Computed values

- spinel CoCr2O4 (Fd-3m): DFT (PBE) largest single-site spin moment (m$_{max}$) 3.116 Bohr magnetons
- Si$_{2}$GeN$_{4}$ (P2$_{1}$/m), S on the N site (S$_\text{N}$) (site 2 of 4), 1/16 substitution: TPSS largest single-site spin moment (m$_{max}$) 0.088 Bohr magnetons
- Ge$_{2}$SiN$_{4}$ (Cc), neutral interstitial N (N$_\text{i}$), supercell of 28 atoms: DFT (PBE) (remark: doubtful) largest single-site spin moment (m$_{max}$) 0.175 Bohr magnetons
- ScAgP$_{2}$S$_{6}$ (P$\bar{3}$1c), Ca on the Sc site (Ca$_\text{Sc}$), 1/4 substitution: DFT (PBEsol) largest single-site spin moment (m$_{max}$) 0.148 Bohr magnetons
- MnBi2Te4 (R-3m), sheet, 2 layers: optB88-vdW largest single-site spin moment (m$_{max}$) 4.280 Bohr magnetons
- ordered Sc$_{0.5}$In$_{0.25}$Ga$_{0.25}$N (Cmmm), neutral vacant Ga site (Vac$_\text{Ga}$), supercell of 32 atoms: mBJ largest single-site spin moment (m$_{max}$) 0.326 Bohr magnetons
- AlVSe$_{2}$S$_{2}$ (Pm), sheet, 1L: DFT-LDA largest single-site spin moment (m$_{max}$) 0.382 Bohr magnetons
- MnZrO$_{3}$ (R3c): MS2 (remark: not the ground state) largest single-site spin moment (m$_{max}$) 4.383 Bohr magnetons
- zinc-blende AlAs (F-43m), neutral Al-on-As antisite, 32-atom cell: DFT (PBE) largest single-site spin moment (m$_{max}$) 0.179 Bohr magnetons
- LiMnPO$_{4}$ (I$\bar{4}$): DFT-LDA largest single-site spin moment (m$_{max}$) 4.529 Bohr magnetons [experiment: LiMnPO4 (olivine, Pnma): ordered moment 4.29 μB (for Mn)]
- Cs$_{2}$NiO$_{2}$ (I4/mmm): DFT (PBE) largest single-site spin moment (m$_{max}$) 1.119 Bohr magnetons
- CrSiTe$_{3}$ (R$\bar{3}$), sheet, 1L: DFT-LDA largest single-site spin moment (m$_{max}$) 3.502 Bohr magnetons
- CsCrS$_{2}$ (R$\bar{3}$m), (11$\bar{2}$0)-oriented surface, 7.3 Å thick film: DFT (PBE) largest single-site spin moment (m$_{max}$) 2.872 Bohr magnetons
- InAl$_{2}$P$_{3}$ (P3m1), neutral vacant Al site (Vac$_\text{Al}$) (site 2 of 2), supercell of 24 atoms: PBE+D3 largest single-site spin moment (m$_{max}$) 0.179 Bohr magnetons
- MnBi$_{2}$S$_{2}$Te$_{2}$ (R3m), sheet, 1L: rev-vdW-DF2 largest single-site spin moment (m$_{max}$) 4.186 Bohr magnetons
- In2Al2P3As (R3m), neutral In vacancy (next to 4 P), 32-atom cell: vdW-DF-cx largest single-site spin moment (m$_{max}$) 0.557 Bohr magnetons
- rhombohedral CrCl$_{3}$ (R$\bar{3}$), sheet, 1L: LAK largest single-site spin moment (m$_{max}$) 2.945 Bohr magnetons
- Li$_{2}$MnO$_{2}$ (P$\bar{3}$m1), (0001)-oriented surface, 15.7 Å thick film: DFT (PBEsol) largest single-site spin moment (m$_{max}$) 4.419 Bohr magnetons
- 2H-BaCoO3 (P63/mmc): hybrid DFT (HSE06) largest single-site spin moment (m$_{max}$) 0.923 Bohr magnetons [experiment: ordered moment 0.53 μB (for Co, by neutron diffraction, on a powder)]
- H2FeO2 (P-3m1): LDA+U (remark: doubtful: the run may have ended in a false, metastable or unconverged electronic or spin state) largest single-site spin moment (m$_{max}$) 3.549 Bohr magnetons [experiment: ordered moment 3.5 μB (for Fe, 10 K, neutron powder diffraction)]
- ordered CrBr$_{2.5}$Cl$_{0.5}$, sheet: PW91 largest single-site spin moment (m$_{max}$) 3.121 Bohr magnetons
- FeNiI$_{4}$ (P2$_{1}$/m), sheet, 1L: DFT (r2SCAN) largest single-site spin moment (m$_{max}$) 3.516 Bohr magnetons
- CsCrCl$_{3}$ (C2/m), (100)-oriented surface, 12.4 Å thick film: PBEsol+U (remark: not the ground state) largest single-site spin moment (m$_{max}$) 3.755 Bohr magnetons
- TlBiSe$_{2}$ (R$\bar{3}$m), neutral Bi on the Tl site (Bi$_\text{Tl}$), biaxially strained by +1.2% in the (0001) plane (ordered-cell indices), supercell of 28 atoms: hybrid DFT (HSE06) largest single-site spin moment (m$_{max}$) 0.000 Bohr magnetons